SnAl2O5 (No. 63) was studied in MACE-MPA-0 (machine-learned potential) (remark: without LO-TO splitting), where its ω_max(Γ) equals 819 1/cm. Within DFT (r2SCAN), Bi2LaLiO7 (No. 119) (remark: doubtful) is found to have a density of states within about 0.4 eV of the Fermi energy of 0.078 states/eV per atom. Within PET-OMat-S (machine-learned potential), AlPt2Ti2P (No. 160) is found to have a Hill shear modulus of 49.11 GPa, an E_VRH of 131.7 GPa, a single-crystal elastic constant C11 of 209.6 GPa, a single-crystal elastic constant C12 of 105.4 GPa, a single-crystal elastic constant C13 of 92.93 GPa and a single-crystal elastic constant C33 of 236.4 GPa. Mo2WNbS8 (No. 44) (under biaxial strain of +1.5% in the (010) plane) was studied in DFT (r2SCAN), where its theoretical bandgap equals 0.00 eV. V3Ti2HfN6 (No. 12) (under uniaxial strain of +2% in the [001] direction) was studied in DFT (r2SCAN), where its density of states within about 0.4 eV of the Fermi energy equals 0.543 states/eV per atom, its E_strain equals 5.024 meV per atom and its uniaxial normal stress (compression negative) equals 8.005 GPa. Within PET-OMat-S (machine-learned potential), Ni7Fe (No. 65) is found to have a bulk modulus K of 183 GPa. Within DFT (r2SCAN), hcp Hf (No. 194) (under biaxial strain of +1.5% in the (10-10) plane) is found to have a cell volume per atom of 22.6 Å³/atom. As measured, unstrained Hf (P63/mmc) has a volume of 22.35 Å³/atom (diffraction). Within DFT-PBEsol, NbTaK2O6 (No. 38) is found to have a cell length a of 3.973 Å, a unit-cell edge length b of 7.947 Å, a c lattice constant of 8.028 Å, a crystal density of 5.870 g/cm3, a mean nearest-neighbour distance of 2.110 Å and a shortest distance between niobium and a neighbouring atom of 1.899 Å.